Calculated properties

At the GFN1-xTB (tight binding) level, MoSSe (space group P-6m2, No. 187) (remark: doubtful: it relaxed to a cell whose proportions differ from the given one's by over 8%) shows a volume per atom of 19.0 Å³/atom.
At the PET-OMat-S (machine-learned potential) level, SnSrS3 (space group R3m, No. 160) (at 3 gigapascals) shows a volume per atom of 23.2 Å³/atom.
At the PET-OMat-S (machine-learned potential) level, Si5P6O25 (space group R-3) (+3.6% biaxial strain in the (0001) plane) shows a volume per atom of 13.0 Å³/atom.
At the DFT (PBEsol) level, GST124 (space group I-4m2, No. 119) shows a volume per atom of 30.5 Å³/atom.
At the r2SCAN+rVV10 level, VTa2P3 (space group P-6, No. 174) shows a volume per atom of 16.8 Å³/atom.
According to DFT (PBE), cubic perovskite SrNbO3 (space group Pm-3m) has a volume per atom of 13.4 Å³/atom. Experimentally, SrNbO3 (Pnma) has a volume of 13.07 Å³/atom (diffraction).
According to DFT (PBEsol), PtRu2 (space group R32, No. 155) has a volume per atom of 13.9 Å³/atom.
According to DFT-LDA, hcp La (space group P63/mmc) (+1.6% biaxial strain in the (0001) plane) has a volume per atom of 33.2 Å³/atom. In experiments on unstrained La (Fm-3m), the volume is 37.03 Å³/atom (diffraction).
According to EAM (force field), AgCo (space group P4/mmm, No. 123) has a volume per atom of 14.3 Å³/atom.
At the DFT (PBEsol) level, HfMgCaGe2 (space group Cmmm, No. 65) (biaxial ε_∥ = -1%, (001) plane) shows a volume per atom of 20.0 Å³/atom.
At the r2SCAN+D4 level, Ag2Mg (space group Cmcm, No. 63) shows a volume per atom of 17.4 Å³/atom.
According to r2SCAN meta-GGA, ordered Mg0.375Zn0.625Te (space group Pmm2, No. 25) (Pmm2 ordering, 54% unlike pairs) has a volume per atom of 30.5 Å³/atom.
According to DFT (PBEsol), Ta2Na2P3Cl3 (space group Amm2, No. 38) has a volume per atom of 20.2 Å³/atom.
According to SCAN, TiBiO3 (space group Pm-3m, No. 221) has a volume per atom of 12.2 Å³/atom.
At the DFT (PBEsol) level, ZnNiO2 (space group Cm, No. 8) (remark: not the ground state) shows a volume per atom of 11.3 Å³/atom.
According to DFT (PBE), ordered HgSe0.5Te0.5 (space group R-3m, No. 166) has a volume per atom of 26.7 Å³/atom.
At the PET-MAD-S 1.6+D3(BJ) (machine-learned potential) level, Al2GaN3 (space group P3m1, No. 156) (biaxial ε_∥ = -1%, (0001) plane) shows a volume per atom of 10.5 Å³/atom.
According to r2SCAN meta-GGA, SbNbO4 (space group Pna2_1, No. 33) has a volume per atom of 13.6 Å³/atom. In the lab, SbNbO4 (Pna21) shows a volume of 13.47 Å³/atom (diffraction).
At the SCAN level, Zr5C2N3 (space group R-3m) shows a volume per atom of 12.4 Å³/atom.
At the DFT (PBE) level, CsRb3H4 (space group Pm-3m) (-0.75% uniaxial strain along [110]) shows a volume per atom of 28.8 Å³/atom.
According to DFT (PBE), Ti2LaKO6 (space group Amm2, No. 38) has a volume per atom of 12.3 Å³/atom.
At the optB88-vdW level, FeMgBaH6 (space group F-43m, No. 216) shows a volume per atom of 10.8 Å³/atom.
At the DFT (PBEsol) level, Si6CGe5 (space group P3m1, No. 156) (biaxial ε_∥ = +3%, (0001) plane) shows a volume per atom of 20.5 Å³/atom.
At the DFT-LDA level, Ba2AsTaO6 (space group P4/mmm, No. 123) shows a volume per atom of 13.6 Å³/atom.